niobium titanium vanadium oxide Nb2TiVO8 (space group Cm) / DFT-LDA / ΔEf: -2.94 eV per atom
high quartz (SiO2), -1.2% (0001) biaxial strain / SevenNet-0 (machine-learned potential) / V/N: 13.9 A^3/atom; vs experiment: unstrained SiO2 (P6222): volume 13.23 Å³/atom (diffraction)
IrCoNiAl intermetallic (space group F-43m) / DFT (PBE) / a-axis lattice constant: 5.852 Å / density: 11.16 g/cc / nearest-neighbor distance averaged over all atoms: 2.534 Å
barium aluminum zirconium oxide BaAl2ZrO6 (space group R32), at p = 3 GPa / DFT (PBEsol) / reciprocal of the direction-averaged inverse hole effective mass: 1.030 m0
As1 P1 Ta2 (space group P-6m2), +3% strain applied along the [11-20] axis / DFT (PBEsol) / DOS near EF (about ±0.2 eV): 0.157 states/eV per atom / total energy per atom referenced to zero strain: 9.077 meV per atom / uniaxial stress (tension positive): 5.862 GPa
As1 In6 P5 (space group Cm), +2% strain applied along the [001] axis / GFN1-xTB (tight binding) / V/N: 27.0 A^3/atom
Cu3Ga3Se2STe3, sheet / DFT (PBEsol) (remark: doubtful) / electron affinity χ: 4.82 eV
zirconium niobium nitride ZrNbN2 (space group P4/mmm), +1% biaxial strain in (001), no Poisson relaxation / MACE-MPA-0 (machine-learned potential) / total energy per atom referenced to zero strain: 4.765 meV per atom / average in-plane stress (tensile positive): 6.326 GPa
cadmium chloride CdCl2, sheet / DFT (PBE) / VBM depth below vacuum: 8.04 eV
As1 N1 Nb1 Ta1 (space group Pc) / PET-OMat-S (machine-learned potential) / V/N: 16.5 A^3/atom
Rb2AgInCl6 double perovskite, -1.5% (001) biaxial strain / HSE06@PBE / calculated lowest direct band-gap energy E_dir: 2.216 eV
indium gallium aluminum selenide InGaAl2Se6 (space group R3), -1% strain applied along the [11-20] axis / WC (remark: doubtful: the gap is so narrow that the bands may be crossed or inverted) / calculated energy gap: 0.08 eV
strontium lanthanum iridium oxide Sr2LaIrO6 (space group R-3) / MACE-MPA-0 (machine-learned potential) (remark: without LO-TO splitting) / highest Γ-point phonon frequency: 675 cm^-1
sodium magnesium fluoride NaMgF3 (space group Pnma), +2.25% (001) biaxial strain / DFT (r2SCAN) / lowest q = 0 optical phonon frequency ν_opt (minus sign if imaginary): 97.62 cm^-1 / mean electronic dielectric constant ε∞: 1.895 / mean long-wavelength refractive index: 1.377; vs experiment: unstrained NaMgF3 (neighborite, Pnma): refractive index 1.364 (at 589 nm, mean, nearly isotropic)
lead tin ruthenium oxide Pb2SnRuO6 (space group P4/mmm) / DFT (r2SCAN) (remark: doubtful) / total magnetic moment per atom: 0.20 μB/atom
Ge1 Si3 (space group P3m1) / PBE0@PBE / calculated lowest direct band-gap energy E_dir: 1.780 eV